DFT-PBEsol run on Cs2CaMnBr6 (space group P-3m1) finished: net magnetic moment = 0.5 μB per atom
PBEsol+SOC run on CoFe2Ge (space group P4/mmm, No. 123) finished: net magnetic moment = 1.3 μB per atom [experimental value: CoFe2Ge (F-43m): saturation moment per atom = 1.35 μB (polycrystal, 5 K, SQUID magnetometry at 5 T)]
HISS run on cubic BaFeO3 (space group Pm-3m), +1.2% biaxial strain in the (111) plane finished: net magnetic moment = 0.8 μB per atom [experimental value: unstrained BaFeO3 (cubic perovskite, Pm-3m): saturation moment per atom = 0.7 μB (powder, in a saturating field, magnetisation)]
DFT-PBEsol run on RbFeSe2 (space group I-4m2) (remark: not the ground state) finished: net magnetic moment = 0.3 μB per atom
r2SCAN-L run on RhMn2B2 (space group Cmmm, No. 65), +1.5% [010]/[001] shear strain finished: net magnetic moment = 1.2 μB per atom
r2SCAN+rVV10 run on FeAgO2 (space group I-42d, No. 122) finished: net magnetic moment = 0.0 μB per atom
r2SCAN+rVV10 run on CuFeBa4O6 (space group C2/m, No. 12) finished: net magnetic moment = 0.2 μB per atom
DFT (LDA) run on Al4FeMn (space group P4/mmm, No. 123) finished: net magnetic moment = 0.2 μB per atom
HISS run on GaInMn6C2 (space group Fm-3m, No. 225), uniaxial strain ε = +2% along [001] finished: net magnetic moment = 2.4 μB per atom
DFT (LDA) run on ZrNiF6 (space group R-3, No. 148) finished: net magnetic moment = 0.2 μB per atom
DFT (LDA) run on Mg2CoPtCu4 (space group I4/mmm) (remark: not the ground state) finished: net magnetic moment = 0.1 μB per atom
DFT-r2SCAN run on BaCrF6 (space group R-3m), +1% biaxial strain in the (0001) plane finished: net magnetic moment = 0.2 μB per atom
optB86b-vdW+SOC run on Mn2SiSe4 (space group Cmmm, No. 65) finished: net magnetic moment = 0.0 μB per atom
DFT-r2SCAN run on CrSi2 (space group P4/mmm) (remark: not the ground state) finished: net magnetic moment = 0.6 μB per atom
DFT-PBEsol run on MnSrBaTeO6 (space group F-43m, No. 216) (remark: not the ground state) finished: net magnetic moment = 0.5 μB per atom
DFT-r2SCAN run on RuLiF6 (space group P312, No. 149), ε_biax = +2.4% in the (0001) plane finished: net magnetic moment = 0.4 μB per atom
DFT (LDA) run on CrTa3 (space group Pm-3n, No. 223), fixed Mo3Cr cell finished: net magnetic moment = 0.0 μB per atom
DFT-r2SCAN run on Cr3Co4Ge2 (space group P-3m1) finished: net magnetic moment = 1.0 μB per atom
DFT (LDA) run on VHfF6 (space group Fm-3m, No. 225), fixed HfNbF6 cell finished: net magnetic moment = 0.4 μB per atom
HISS run on MoHfSe4 (space group C2/m, No. 12) finished: net magnetic moment = 0.3 μB per atom
DFT (LDA) run on Fe10SiGe (space group C2/m, No. 12) finished: net magnetic moment = 1.5 μB per atom
rSCAN run on GaCu2Mn (space group Fm-3m, No. 225) finished: net magnetic moment = 1.0 μB per atom
DFT-HSE06 run on PdFe (space group Fddd, No. 70) (remark: doubtful: this method may have relaxed the cell to another structure than the given one) finished: net magnetic moment = 1.8 μB per atom [experimental value: Fe0.5Pd0.5 (alloy, Fm-3m): saturation moment per atom = 1.604 μB]
DFT-PBEsol run on RuOsBaO6 (space group P312, No. 149) (remark: doubtful) finished: net magnetic moment = 0.0 μB per atom